1. tetragonal InAlPAs in P-4m2, tetragonal: r²SCAN volume 24.2 Å³ per atom
2. stannite Cu2CdSnSe4 in I-42m, +1.5% uniaxial strain along [001]: PBEsol volume 24.1 Å³ per atom; vs lab value: unstrained Cu2CdSnSe4 (I-42m): volume = 24.26 Å³/atom (diffraction)
3. monoclinic TaNbV10 in C2/m, monoclinic: r²SCAN volume 14.1 Å³ per atom
4. Sr3S2Se in P-3m1: PET-MAD-S 1.6 (machine-learned potential) volume 28.7 Å³ per atom